DFT results

Compound  Symmetry  Functional  Result  measured
BaZn2O3  Immm  HSE  calculated minimum direct band gap 3.68 eV; ρ 6.57 g/cc; ΔE vs. competing phases 44 meV per atom  -
NiPtP4  P2_1/c  HSE  calculated minimum direct band gap 0.89 eV  -
chromium(II,III) oxide  I4_1/amd  r2SCAN+U  calculated minimum direct band gap 1.61 eV  -
Bi2O2(TeO3)  C2/c  HSE  calculated minimum direct band gap 3.25 eV; calculated band gap with SOC 3.15 eV  Bi2O2(TeO3) (Aem2): band gap = 3.21 eV
Cs3Rh2Cl9  P6_3/mmc  HSE  calculated minimum direct band gap 3.11 eV  -
Tl5SrTiNbSe8  P21  HSE  calculated minimum direct band gap 2.37 eV; calculated band gap with SOC 2.25 eV  -
LuAlO3  P63cm  HSE  calculated minimum direct band gap 5.63 eV; calculated band gap with SOC 5.61 eV  -
ZnCo3S4  I-42m  HSE  calculated minimum direct band gap 2.60 eV  -